Compound  Space group  Case  Method  Remark  Atomic volume [Å³ per atom]  measured
ordered Sc0.4Ga0.4Al0.2N  I4mm  -  MACE-MPA-0 (machine-learned potential)  -  10.4  -
MnFeCo2 intermetallic  P4mm  -  DFT (PBEsol)  doubtful  10.2  -
ScCuSi (scandium copper silicide)  P-62m  -  SevenNet-0 (machine-learned potential)  -  15.6  -
In2SbBr  P-6m2  -  rev-vdW-DF2  -  34.1  -
Mg2CdZnO4  P4mm  -  DFT (PBEsol)  -  10.5  -
hcp Fe  P6_3/mmc  -  EAM (force field)  -  11.7  Fe (Im-3m): volume 11.77 Å³/atom (300 K, diffraction)
Sr3Nb2S7 (strontium niobium sulfide)  C2/m  -  DFT (PBEsol)  -  23.0  -
Cs5LiS6 (cesium lithium sulfide)  Amm2  -  DFT (PBE)  -  40.9  -
diamond-cubic Ge  Fd-3m  -  DFT (LDA)  -  21.8  volume 22.64 Å³/atom (298 K, diffraction)
ordered SnS0.5Se0.5  Amm2  under 1 GPa pressure  rVV10  -  26.1  -
ordered PbS0.5Te0.25Se0.25  Pm  -  r2SCAN+rVV10  -  29.6  -
TiNbCo4  F-43m  -  DFT (PBEsol)  -  11.9  -